First-principles data

r2SCAN run on TaNi4Al3 in R-3m, (0001) surface, no spin finished: γ_surf = 2.04 J/m^2
HSE06 run on B in Pnnm finished: calculated minimum direct energy gap = 2.39 eV [observed: band gap = 2.1 eV (near-infrared and optical absorption edge)]
r2SCAN run on CuAl3P2Se2 in P-4m2 finished: mean atomic volume = 21.1 Å3/atom
QSGW with the vertex run on Ca2Ta2O7 in C2/m finished: bandgap Eg (QSGW + vertex) = 8.15 eV, minimum direct band gap from QSGW with vertex corrections = 8.32 eV
r2SCAN run on HoFeCo in Imma, (001) surface finished: workfunction = 3.24 eV
AMSET without the carriers' screening of phonons (r2SCAN's bands fitted to HSE06's, with spin-orbit coupling) run on MgBeSn2P4 in I-4 finished: μh (AMSET, 600 K) = 53 cm² V⁻¹ s⁻¹, AMSET power factor S²σ at optimal hole doping at 600 K = 37.8 μW/(cm K²), AMSET-predicted Seebeck coefficient α at nh = 10¹⁹ cm⁻³ and T = 600 K = 426 μV/K, p-type zT_max at 600 K for an assumed κ_lat = 1.03, AMSET hole mobility along the second-best axis at 600 K = 55 cm² V⁻¹ s⁻¹, polar optical phonon scattering rate of holes in the pure crystal at 600 K = 52.6 per ps
phonons alone in r2SCAN, at 300 K run on Nb4SiC3 MAX phase finished: conduction-electron mean free path at 300 K calculated with r2SCAN plus any correction for spin-orbit interaction = 2.8 nm, ρph(300 K) = 50.48 micro-ohm cm
r2SCAN+rVV10 run on LaBi2O4Cl in P4/mmm finished: total magnetic moment per atom = 0.00 μB/atom
r2SCAN+U run on Na4CoO3 in Cc finished: heat of formation = -1.42 eV per atom
r2SCAN+rVV10 run on TlTeSe2 in P-1, (101) surface (remark: perhaps lowered by a distortion) finished: γ_surf = 0.25 J/m^2
r2SCANh run on Na2ZnSiO4 in Pc finished: calculated minimum direct energy gap = 5.00 eV, ρ = 3.40 g/cm^3, ΔE vs. competing phases = -21 meV atom⁻¹ [observed: density = 3.4 g/cm³ (single crystal)]
HSE06 run on BaGa2SiSe6 in P1 finished: calculated band gap Eg = 3.15 eV [observed: BaGa2SiSe6 (trigonal, R3): band gap = 2.88 eV]
HSE06 run on BaMnAsF in P4/nmm finished: calculated band gap Eg = 1.86 eV
r2SCAN+rVV10 run on Sc3N2S in P6_3/mmc finished: ρ = 4.08 g/cm^3, ΔE vs. competing phases = 20 meV atom⁻¹, cohesive energy of the solid = 6.42 eV per atom, D(EF) = 0.21 per eV per atom
the RPA on the volume (on r2SCAN's orbitals) run on HfGeTe in P4/nmm finished: RPA equilibrium volume = 20.99 Å3/atom [observed: volume = 21.22 Å³/atom (diffraction)]
HSE06 run on NaInTe2 in I4/mcm finished: total magnetic moment per atom = 0.00 μB/atom
r2SCAN's bands fitted to HSE06's (with spin-orbit coupling) run on BiSb3Te6 in R3m finished: HSE06 band gap of the underlying bands, including spin–orbit coupling = 0.07 eV
r2SCAN, harmonic run on SrCa2Mg in P4mm finished: lowest optical phonon frequency ω_opt(Γ) in r2SCAN (< 0 if imaginary) = 84 cm⁻¹, highest q = 0 phonon frequency from the analytic part of the r2SCAN dynamical matrix = 188 cm⁻¹, lowest phonon frequency at cell-doubling wave vectors from r2SCAN (negative values denote imaginary modes) = 44 cm⁻¹, r2SCAN most negative phonon frequency (0 if no imaginary modes) = 0 cm⁻¹, highest frequency in the r²SCAN phonon dispersion = 188 cm⁻¹, mode-averaged phonon frequency ω_avg from the r2SCAN meta-GGA = 113 cm⁻¹
HSE06 run on Ba3TeO4Br2 in Amm2 finished: calculated minimum direct energy gap = 4.79 eV
r2SCANh run on kesterite Cu2ZnGeS4 in I-4 finished: calculated minimum direct energy gap = 1.82 eV, calculated band gap including spin-orbit coupling = 1.81 eV, ρ = 4.40 g/cm^3, ΔE vs. competing phases = -16 meV atom⁻¹ [observed: band gap = 2.11 eV (10 K, optical transmission), band gap = 1.85 eV (kesterite, direct); Cu2ZnGeS4 (tetragonal): density = 4.3561 g/cm³ (calculated from X-ray cell)]
r2SCAN run on Cu2Al in Cmcm finished: λep⟨(ħω)²⟩ with the r²SCAN functional = 173 meV², logarithmic average phonon frequency ω_log in r2SCAN = 19.5 meV
derived from AMSET without the carriers' screening of phonons (r2SCAN's bands fitted to HSE06's, with spin-orbit coupling), and from the phonons' Boltzmann equation (r2SCAN+rVV10) run on HgCd4Se5 in R3m finished: dimensionless figure of merit at 600 K, optimized over hole concentration, with the phonon thermal conductivity scaled from 300 K = 0.329
r2SCAN run on Pu2Ga in P6_3/mmc finished: ρ = 12.65 g/cm^3, ΔE vs. competing phases = 41 meV atom⁻¹, cohesive energy of the solid = 3.51 eV per atom, D(EF) = 0.94 per eV per atom
Boltzmann equation in the hybrid HSE06 run on InOF in Fddd, temperature: 300 finished: average lattice thermal conductivity at 300 K from the Boltzmann transport equation (HSE06) = 3.45 W/mK, HSE06-BTE phonon thermal conductivity at 300 K, minimised over all directions = 2.98 W/mK, lattice thermal conductivity anisotropy ratio κ_max/κ_min at 300 K (BTE, HSE06) = 1.37, average phonon linewidth as a percentage of frequency at 300 K from a BTE calculation at the HSE06 level = 4.10 %, coherence (tunnelling) conductivity normalised to total κL at 300 K (HSE06 + BTE) = 19.00 %
HSE06+D3 run on ordered Cd0.25Zn0.75S in P-43m finished: mean atomic volume = 20.4 Å3/atom
Boltzmann equation in r2SCAN run on orthorhombic CaSnO3 finished: relative coherence contribution to the lattice thermal conductivity at 300 K (BTE, r2SCAN) = 7.89 %, highest-to-lowest directional ratio of lattice thermal conductivity κl at 300 K obtained by solving the BTE with r2SCAN force constants = 1.08, worst-direction phonon thermal conductivity kph at 300 K (Boltzmann transport, r2SCAN) = 6.55 W/mK, mean relative spectral width of the phonon modes at 300 K from Boltzmann transport theory at the r²SCAN level = 1.96 %, average κL at 300 K (BTE, r2SCAN) = 6.83 W/mK, r2SCAN orientationally averaged lattice thermal conductivity κ_lat for 20 nm grains at 300 K = 3.23 W/mK [observed: thermal conductivity = 0.03 W/(cm K), or 3 W/(m K) (ceramic, 337.4 K, sample density 5.08 g/cm3, water absorption 0.57%, longitudinal heat flow)]
Boltzmann equation in r2SCAN run on Na2CaBi2Nb4O15 in Cmc2_1 finished: relative coherence contribution to the lattice thermal conductivity at 300 K (BTE, r2SCAN) = 56.29 %, mean relative spectral width of the phonon modes at 300 K from Boltzmann transport theory at the r²SCAN level = 4.58 %, average κL at 300 K (BTE, r2SCAN) = 1.53 W/mK, r2SCAN orientationally averaged lattice thermal conductivity κ_lat for 50 nm grains at 300 K = 1.5 W/mK
r2SCANh run on Cu2ZnSiTeSe3 in Cm finished: total magnetic moment per atom = 0.00 μB/atom
r2SCAN+rVV10 run on Rb3Au4 in Cmcm finished: ρ = 8.16 g/cm^3, ΔE vs. competing phases = 20 meV atom⁻¹, cohesive energy of the solid = 2.77 eV per atom, D(EF) = 0.22 per eV per atom
Boltzmann equation in r2SCAN run on Cu3TaTe2Se2 in Cmm2, temperature: 300 finished: average κL at 300 K (BTE, r2SCAN) = 4.20 W/mK, worst-direction phonon thermal conductivity kph at 300 K (Boltzmann transport, r2SCAN) = 4.03 W/mK, highest-to-lowest directional ratio of lattice thermal conductivity κl at 300 K obtained by solving the BTE with r2SCAN force constants = 1.08, mean relative spectral width of the phonon modes at 300 K from Boltzmann transport theory at the r²SCAN level = 1.58 %, relative coherence contribution to the lattice thermal conductivity at 300 K (BTE, r2SCAN) = 1.18 %
r2SCAN+rVV10 run on K2TeOF4 in C2/c finished: calculated band gap Eg = 5.61 eV
Boltzmann equation in r2SCAN run on Na6SrBr8 in Fm-3m finished: relative coherence contribution to the lattice thermal conductivity at 300 K (BTE, r2SCAN) = 17.70 %, highest-to-lowest directional ratio of lattice thermal conductivity κl at 300 K obtained by solving the BTE with r2SCAN force constants = 1.00, worst-direction phonon thermal conductivity kph at 300 K (Boltzmann transport, r2SCAN) = 0.97 W/mK, mean relative spectral width of the phonon modes at 300 K from Boltzmann transport theory at the r²SCAN level = 7.78 %, average κL at 300 K (BTE, r2SCAN) = 0.97 W/mK, r2SCAN orientationally averaged lattice thermal conductivity κ_lat for 20 nm grains at 300 K = 0.571 W/mK